First-principles data

Q: What does MS2 give for HfAuB4 (P6/mmm)?
A: The volume per atom is 10.3 Å³ per atom.

Q: What does GGA-PBEsol give for YTa7O19 (P-6c2) (+1% biaxial strain in the (0001) plane)?
A: The volume per atom is 12.4 Å³ per atom.

Q: What does GGA-PBEsol give for tetragonal SiGeS₄ (I4̄) (-1% biaxial strain in the (100) plane)?
A: The volume per atom is 22.2 Å³ per atom.

Task: estimate the revTPSS result for cubic Tl₃SbBr₆ (Fm3̄m).
Answer: volume per atom 40.3 Å³ per atom

Task: estimate the r²SCAN result for hexagonal CaAl₂Bi₂ (P6₃/mmc).
Answer: volume per atom 30.4 Å³ per atom

Task: estimate the PET-MAD-S 1.6 (machine-learned potential) result for hexagonal WC (+2.4% uniaxial strain along [1-100]).
Answer: volume per atom 10.7 Å³ per atom
Experimentally, unstrained WC (P-6m2) has a volume of 10.38 Å³/atom (300 K, diffraction).

Q: What does PET-OMAD-S (machine-learned potential) give for rhombohedral Sr₃Ca₅Ni₂S₁₂ (R32) (-1.6% biaxial strain in the (11-20) plane)?
A: The volume per atom is 20.7 Å³ per atom.

Q: What does DFT-LDA give for rhombohedral AuAlS₂ (R3m)?
A: The volume per atom is 17.5 Å³ per atom.

Q: What does r²SCAN give for hexagonal CoNi₂InSb (P6̄m2) (+0.75% uniaxial strain along [1-100])?
A: The volume per atom is 15.3 Å³ per atom.

Task: estimate the CHGNet 0.3.0 (machine-learned potential) result for orthorhombic Al₂W₃O₁₂ (Pbcn).
Answer: volume per atom 16.4 Å³ per atom

Q: What does HSE06+D3 give for monoclinic TiSn₂PtSe₈ (P2/m)?
A: The volume per atom is 24.7 Å³ per atom.

Q: What does PET-OMat-S (machine-learned potential) give for rhombohedral Hf₄Mo (R3̄m)?
A: The volume per atom is 20.7 Å³ per atom.

Q: What does GGA-PBEsol give for monoclinic In₂AlAsN₄ (Pm)?
A: The volume per atom is 13.8 Å³ per atom.

Task: estimate the SevenNet-l3i5 (machine-learned potential) result for tetragonal Zr₄Ir₄FeCoNi₂Al₄ (I4̄2m) (+4.5% biaxial strain in the (001) plane).
Answer: volume per atom 15.4 Å³ per atom

Task: estimate the PET-OMat-S (machine-learned potential) result for monoclinic InAl₂P₃ (C2/m) (at 0.5 GPa).
Answer: volume per atom 22.8 Å³ per atom

Task: estimate the HSE result for cubic Ag (Im3̄m) (at 7.5 GPa).
Answer: volume per atom 16.7 Å³ per atom
Measurements on Ag (Fm-3m) at ambient pressure find a volume of 17.06 Å³/atom (diffraction).

Task: estimate the PET-OMat-S (machine-learned potential) result for Ba2CrNbO6 (Fm-3m) (remark: not the ground state).
Answer: volume per atom 13.7 Å³ per atom

Q: What does r²SCAN give for rhombohedral Mg₂RuFeO₆ (R3) (R3 order with 77% unlike pairs) (remark: doubtful)?
A: The volume per atom is 10.2 Å³ per atom.

Task: estimate the HSE06+D3 result for orthorhombic C₂Cl₄N₃P (Cmcm).
Answer: volume per atom 20.6 Å³ per atom

Task: estimate the PET-MAD-S 1.6 (machine-learned potential) result for monoclinic Ca₂N₂Br (C2/c) (-0.5% biaxial strain in the (010) plane).
Answer: volume per atom 18.1 Å³ per atom

Task: estimate the DFT-LDA result for 1T-VS₂.
Answer: volume per atom 15.6 Å³ per atom

Q: What does PET-MAD-S 1.6+D3(BJ) (machine-learned potential) give for orthorhombic CBrN (Imm2)?
A: The volume per atom is 24.0 Å³ per atom.

Q: What does rev-vdW-DF2 give for trigonal TaSn₂SSe₅ (P3m1) (-2.25% biaxial strain in the (0001) plane)?
A: The volume per atom is 23.5 Å³ per atom.

Task: estimate the r²SCAN result for tetragonal Pd₄CuAgSn₂ (P4/nmm).
Answer: volume per atom 16.1 Å³ per atom